Simulation summary

## scheelite-type CaMoO4 in I41/a
DD-r²SCANH results
theoretical band gap: 6.15 eV
experimental value: band gap = 4.5 eV (tetragonal scheelite, single crystal, optical absorption)

## CrTa₄NbC₆ in P2/m
PBEsol+DMFT results
theoretical band gap: 0.00 eV

## chalcopyrite CGSe, [110]–[001] shear strain: +3.6%
LDA results
remark: doubtful: the gap is so narrow that the bands may be crossed or inverted
theoretical band gap: 0.02 eV
experimental value: unstrained CuGaSe2 (chalcopyrite, I-42d): band gap = 1.68 eV (300 K)

## HfMo₃N₂ in P4mm
HSE06 results
theoretical band gap: 0.00 eV